Calculated properties

nitrogen in No. 2, ε_[010] = -0.75%, uniaxial
functional: rev-vdW-DF2
theoretical min. direct gap: 6.905 eV
experiment: N2 (Pa-3): optical gap = 8.5 eV (film, 6 K, VUV absorption)

In₄Hf₂GeO₁₂ in No. 1
functional: hybrid DFT (HSE06)
theoretical min. direct gap: 3.980 eV

Hg3ZnSTe3 in R3m
functional: PBE0-1/3
theoretical min. direct gap: 1.053 eV

Cu2ZnGeTe4 in I-42m, +1% biaxial strain in the (110) plane
functional: hybrid DFT (HSE06)
theoretical min. direct gap: 0.406 eV

Mg₂Sc₂S₃Te₂ in No. 164
functional: vdW-DF3-opt1
theoretical min. direct gap: 1.862 eV

CsAu in Pm-3m, at 2 GPa
functional: PBE0@PBE
theoretical min. direct gap: 1.815 eV

SrMg3PbN4 in Cm, +1.5% uniaxial strain along [001]
functional: TPSS
theoretical min. direct gap: 0.429 eV

Sr₂SBr₂ in No. 166
functional: hybrid DFT (HSE06)
theoretical min. direct gap: 5.130 eV

C₁₁H₁₅AgCl₂N₂O₂ in No. 1
functional: HSE06+D3(BJ)
theoretical min. direct gap: 1.709 eV
hole effective mass (harmonic mean over directions): 3.633 mₑ

Sr₃MoO₆ in No. 14, -2% equibiaxial strain in (100)
functional: DFT (r2SCAN)
theoretical min. direct gap: 2.905 eV

MgCd₂Te₃ in No. 9, ε_[010] = +1%, uniaxial
functional: hybrid DFT (HSE06)
theoretical min. direct gap: 2.051 eV
hole effective mass (harmonic mean over directions): 0.299 mₑ
total energy per atom referenced to zero strain: 0.386 meV atom⁻¹
applied uniaxial stress (σ > 0 for tension): 0.392 GPa

alpha-magnesium pyrovanadate, ε_[010] = -2%, uniaxial
functional: hybrid DFT (HSE06)
theoretical min. direct gap: 4.938 eV
total energy per atom referenced to zero strain: 2.094 meV atom⁻¹
applied uniaxial stress (σ > 0 for tension): -2.864 GPa

ordered Cd₀.₈₇₅Mg₀.₁₂₅Se₀.₁₂₅Te₀.₈₇₅ in No. 160
functional: hybrid DFT (HSE06)
theoretical min. direct gap: 1.362 eV

GeSSe, 2D sheet
functional: DFT (PBEsol)
remark: doubtful: the gap is so narrow that the bands may be crossed or inverted
theoretical min. direct gap: 0.700 eV

PbTaNO2 in P4mm
functional: hybrid DFT (HSE06)
theoretical min. direct gap: 2.731 eV
hole effective mass (harmonic mean over directions): 0.351 mₑ

SrBiO₃ in No. 14, under +2.25% shear between [100] and [010]
functional: hybrid DFT (HSE06)
theoretical min. direct gap: 2.216 eV
total energy per atom referenced to zero strain: 1.602 meV atom⁻¹
stress in shear: 1.484 GPa

BaCa₅O₆ in No. 12, +3% equibiaxial strain in (001)
functional: HLE17
theoretical min. direct gap: 4.242 eV

Ge3SeTe2 in Pmmn
functional: HSE12
theoretical min. direct gap: 0.851 eV

strontium orthoplumbate in No. 14
functional: M08-SO
theoretical min. direct gap: 5.719 eV
experiment: Sr2PbO4 (orthorhombic Pbam): band gap = 1.75 eV (powder, 300 K, UV-Vis diffuse reflectance)

Pb₄SnSe₂Te₃ in No. 166
functional: DFT (r2SCAN)
theoretical min. direct gap: 0.638 eV

TlNaCdS₂ in No. 13
functional: DFT (PBEsol)
theoretical min. direct gap: 1.538 eV

zirconium dioxide in No. 166
functional: rSCAN
theoretical min. direct gap: 4.562 eV
experiment: ZrO2 (monoclinic, P21/c): smallest direct gap = 5.3 eV (electron energy loss spectroscopy)

Cd6S2Se3Te in Pm, +0.8% uniaxial strain along [001]
functional: HSE06@PBE
theoretical min. direct gap: 1.046 eV

InCdGaF₆ in No. 149
functional: hybrid DFT (HSE06)
theoretical min. direct gap: 3.814 eV
median ħω of optical transitions: 8.556 eV